Calculated properties

formula, symmetry, case, method, remark, result, measured
monoclinic AlNbO4, C2/m, +1.8% shear strain between [001] and [010], DFT-PBEsol, doubtful, electron band mass 1.29 mₑ, -
CrMn3O6, R3, -, PET-OMat-S (machine-learned potential), -, elastic stiffness constant C11 247.3 GPa; elastic stiffness constant C12 159.1 GPa; elastic stiffness constant C13 113.1 GPa; elastic stiffness constant C33 235.7 GPa; elastic stiffness constant C44 4.53 GPa, -
Mn2HfTiO6, R3, -, DFT-PBE, -, electron band mass 2.20 mₑ, -
BN, -, sheet, DFT-PBE, -, ionisation energy 5.82 eV, -
Nb5N6, P6_3/mcm, +1.5% (0001) biaxial strain, DFT (r2SCAN), -, average volume per atom 11.4 Å3/atom, unstrained Nb5N6 (P63/mcm): volume = 11.02 Å³/atom (diffraction)
Ac2ZnSn, Fm-3m, -1% (001) biaxial strain, DFT (r2SCAN), -, frequency of the lowest Γ-point optical mode (negative values denote imaginary frequencies) 81.52 cm⁻¹, -
WMoN2, P-3m1, -, DFT-PBEsol, -, average volume per atom 9.9 Å3/atom, -
ZrWN2, R-3m, -, revPBE, -, electronic density of states near the Fermi level (within about 0.2 eV) 0.482 states/eV per atom; mean carrier speed at the Fermi energy 5.884 10⁵ m/s, -
YLuAl2O6, I-42m, -, PBEsol0, -, theoretical band-gap energy 6.12 eV, -
MnFeCo6, P4/mmm, +1.6% (110) biaxial strain, DFT-PBEsol, doubtful, cell parameter a 3.475 angstrom; length of lattice vector c 7.059 angstrom; calculated density 9.049 g/cc; mean nearest-neighbour distance 2.428 angstrom; shortest Co nearest-neighbour distance 2.428 angstrom; longest center-to-vertex distance in the Co coordination polyhedron 2.496 angstrom, -
Sr4PtO6, R-3c, -1% uniaxial strain parallel to [1-100], SevenNet-0 (machine-learned potential), -, E_strained − E_unstrained 0.492 meV atom⁻¹; uniaxial stress (tension positive) -1.048 GPa, -
CsHfF3, Pm-3m, -, PET-OMat-S (machine-learned potential), -, frequency of the lowest Γ-point optical mode (negative values denote imaginary frequencies) 78.42 cm⁻¹, -
Ga2NAs, P3m1, +2% uniaxial strain parallel to [11-20], DFT-PBE, -, average volume per atom 17.6 Å3/atom, -
CuIn, P3m1, -, DFT-PBE, -, enthalpy of formation 0.20 eV per atom, -
EuPt3, Fm-3m, -, DFT-PBEsol, -, average volume per atom 17.8 Å3/atom, -
ZrSi2N4, Cc, -, MACE-MPA-0 (machine-learned potential), -, enthalpy of formation -1.06 eV per atom, -
In3NAsSb, P3m1, +0.8% (0001) biaxial strain, DFT (LDA), doubtful: it includes the strain energy of another functional's geometry, E_strained − E_unstrained 2.397 meV atom⁻¹, -
NiAuPd2In2, P3m1, on the lattice of NiAuCu2In2, DFT-PBEsol, -, mean nearest-neighbour distance 2.632 angstrom; Pd-site bond length averaged over the 14 nearest neighbours 2.877 angstrom, -
Co4Al3Fe, P4/mmm, -, PW91, -, magnetic moment per atom 0.66 Bohr magnetons per atom, -
SiMo4Ge7, Pm, +1.5% (001) biaxial strain, DFT (r2SCAN), -, electronic density of states near the Fermi level (within about 0.4 eV) 0.137 states/eV per atom; E_strained − E_unstrained 7.332 meV atom⁻¹; average in-plane stress (tensile positive) 5.104 GPa, -
willemite-II Si3N4, I-43d, -1% biaxial strain in the (111) plane, DFT-PBE, doubtful, electron band mass 0.73 mₑ, "Si3N4 (amorphous): electron mass = 0.5 m_e (film, approximate value)"
2H-WSe2, P63/mmc, +3% biaxial strain in the (0001) plane, GFN1-xTB (tight binding), -, average volume per atom 19.8 Å3/atom, unstrained WSe2 (P63/mmc): volume = 20.26 Å³/atom (diffraction)
CdZnS2, P3m1, -, PET-OMat-S (machine-learned potential), -, average volume per atom 23.1 Å3/atom, -
GaTaSe4, P2/m, "uniaxial [001] strain of +3%, laterally clamped", PBE+D3(BJ), -, electronic density of states near the Fermi level (within about 0.2 eV) 0.303 states/eV per atom; E_strained − E_unstrained 5.547 meV atom⁻¹; uniaxial stress (tension positive) 2.679 GPa, -